First-principles data

GGA-PBE predicts that Zn5MgS6 in Cm, No. 8 (P = 2 GPa) has a theoretical band gap of 2.32 eV.
HSE06@PBE predicts that CdZn2MgO4 in Pm, No. 6 has a theoretical band gap of 2.40 eV.
GGA-PBEsol predicts that a sheet of Sb2S3 has a theoretical band gap of 0.63 eV.
HSE06@PBE gives SnCO4 in Cc (+1% biaxial strain in the (001) plane) a theoretical band gap of 4.10 eV.
HSE06@PBE predicts that GaInP2 in P3m1, No. 156 (biaxial ε∥ = +1.6%, (0001) plane) has a theoretical band gap of 1.01 eV. In the lab, unstrained GaInP2 (alloy, F-43m) shows a band gap of 1.9 eV (295 K).
optB88-vdW gives 1T-TiSe2 (P = 1.5 GPa) a theoretical band gap of 0.00 eV. In the lab, TiSe2 (P-3m1) at ambient pressure shows a band gap of 0.07 eV.
GGA-PBE gives Hg3Cd5Te8 in Cm, No. 8 a theoretical band gap of 0.00 eV.
GGA-PBE gives Ga3P2As in Imm2 a theoretical band gap of 1.05 eV.
GLLB-SC gives GaIn3O6 in R3, No. 146 a theoretical band gap of 2.94 eV.
GGA-PBEsol predicts that AlB2 in P6/mmm, No. 191 (biaxial ε∥ = +1.5%, (10-10) plane) has a theoretical band gap of 0.00 eV.
PBE+D3(BJ) predicts that In4Te2SeS in P3m1, No. 156 (under +2.25% shear between [0001] and [1-100]) has a theoretical band gap of 0.15 eV.
HSEsol predicts that Na2Bi2SO3 in Imm2 has a theoretical band gap of 2.09 eV.
GGA-PBEsol predicts that In2NP in P3m1, No. 156 (biaxial ε∥ = +1.6%, (10-10) plane) has a theoretical band gap of 0.00 eV.
GGA-PBE gives Ti2LaBaO6 in Fm-3m, No. 225 (under +3.38% shear between [001] and [110]) a theoretical band gap of 0.00 eV.
LDA predicts that heazlewoodite (Ni3S2) has a theoretical band gap of 0.00 eV. Experimentally, Ni3S2 (R32) has a band gap of 0 eV (a metal, no gap).
GGA-PBE predicts that TiW2HfO8 in Cmm2, No. 35 (biaxial ε∥ = -1.5%, (001) plane) has a theoretical band gap of 0.00 eV.